| Compound | Symmetry | System | Functional | Remark | Result | expt. |
|---|---|---|---|---|---|---|
| Pb3CdSTe3 | R3m | - | DFT-HSE06 | - | calculated minimum direct band gap 1.151 eV | - |
| alpha-ThSi2-type LaGe2 | I41/amd | +1.5% uniaxial strain along [001] | HSEsol | - | strain energy 1.429 meV/atom; uniaxial stress σ (positive in tension) 1.552 GPa | - |
| ordered MgSe0.4Te0.6 | I-4m2 | -0.8% uniaxial strain along [001] | DFT-r2SCAN | - | low-frequency dielectric constant 7.2 | - |
| rhombohedral LaAlO3 | - | +1.5% shear strain between [1-100] and [11-20] | DFT-HSE06 | - | calculated bandgap energy 5.08 eV | unstrained LaAlO3 (R-3c): band gap = 5.6 eV (single crystal, optical measurement) |
| HfZr2Cu | P4/mmm | -0.8% biaxial strain in the (001) plane | DFT (LDA) | - | average DOS within approximately ±0.2 eV of the Fermi level 0.724 states/eV per atom; average Fermi velocity 3.014 10⁵ m/s; strain energy 1.024 meV/atom; average in-plane stress (σxx + σyy)/2 (tensile > 0) -1.097 GPa | - |
| Mo2RuIr5Al4 | I4/mmm | - | PET-OMAD-S (machine-learned potential) | - | bulk elastic modulus 255 GPa | - |
| Bi2GeSb2Te7 | P-3m1 | - | r2SCAN+rVV10 | - | formation energy -0.17 eV/atom | - |
| Rb4GaBr5 | I4 | - | DFT-HSE06 | - | atomic volume 40.7 Å³/atom | - |
| ordered Sn0.5Ge0.25Si0.25 | R3m | - | PET-OMAD-S (machine-learned potential) | without LO-TO splitting | highest phonon wavenumber at q = 0 (without LO–TO splitting) 331 cm⁻¹ | - |
| ordered Sr0.5Ca0.5Ag | P4/mmm | - | MS-B86bl | doubtful: the k-mesh, or the interpolation on it, may be too coarse | average Fermi velocity 5.130 10⁵ m/s | - |
| Zr3As | Pm-3n | - | DFT-PBEsol | - | formation energy -0.48 eV/atom | - |
| WAlO4 | P21/c | - | HSEsol | - | atomic volume 9.9 Å³/atom | WAlO4 (C2/m): volume = 9.78 Å³/atom (diffraction) |
| HfNb2Mo5 | I4/mmm | - | DFT-PBEsol | - | elastic stiffness coefficient c33 401.3 GPa; elastic stiffness coefficient c44 70.76 GPa; isotropic Poisson ratio (VRH) 0.327; polycrystalline longitudinal sound velocity 5.706 km/s; transverse sound velocity vt of the polycrystalline aggregate 2.894 km/s; Debye temperature from elastic constants 380.9 K | - |
| Sc4In3N7 | R-3m | - | PET-OMat-S (machine-learned potential) | - | lowest ω_opt(Γ) (< 0 if imaginary) 67.09 cm⁻¹; directionally averaged lattice thermal conductivity κL at 300 K 6.898 W/m·K; 300 K lattice thermal conductivity (LTC) transverse to the c axis 7.631 W/m·K; lattice contribution to the c-axis thermal conductivity at 300 K 5.433 W/m·K; Tr(κL)/3 at 300 K with zero isotopic mass variance 6.901 W/m·K | - |
| ordered FrCs0.5K1.5Br3 | C2/m | - | DFT-PBEsol | - | atomic volume 41.4 Å³/atom | - |
| ordered Hf0.5Ti0.5O2 | I-4m2 | - | DFT-r2SCAN | - | formation energy -3.52 eV/atom | HfTiO4 (orthorhombic alpha-PbO2 type, disordered, Pbcn): formation enthalpy = -2034 kJ/mol (powder, 298 K, oxide-melt solution calorimetry with tabulated oxide enthalpies) |
| Na2LiMoF6 | Fm-3m | - | DFT (LDA) | - | formation energy -2.68 eV/atom | - |
| CdAlAsS | R3m | - | DFT-r2SCAN | - | formation energy -0.75 eV/atom | - |
| ordered In0.5Al0.5Cl3 | C2 | +0.5% biaxial strain in the (001) plane | r2SCAN+D3(BJ) | - | strain energy 0.299 meV/atom; average in-plane stress (σxx + σyy)/2 (tensile > 0) 0.387 GPa | - |
| TiCuSiP | P4/nmm | - | DFT (LDA) | - | formation energy -0.68 eV/atom | - |
| Ba2CuO2F | R-3m | +1% biaxial strain in the (0001) plane | r2SCAN+D3(BJ)-ATM | - | calculated minimum direct band gap 2.475 eV | - |
| hexagonal close-packed Ru | - | - | r2SCAN-L | - | atomic volume 13.8 Å³/atom | volume = 13.55 Å³/atom (diffraction) |
| ordered Mg0.4Zn0.6S0.2Te0.8 | R3m | +0.5% biaxial strain in the (11-20) plane | DFT-PBEsol | - | lowest ω_opt(Γ) (< 0 if imaginary) 28.81 cm⁻¹ | - |
| La4S2TeSeH4 | C2/m | - | HSE12 | - | polycrystalline longitudinal sound velocity 5.005 km/s; transverse sound velocity vt of the polycrystalline aggregate 3.009 km/s; Debye temperature from elastic constants 368.1 K | - |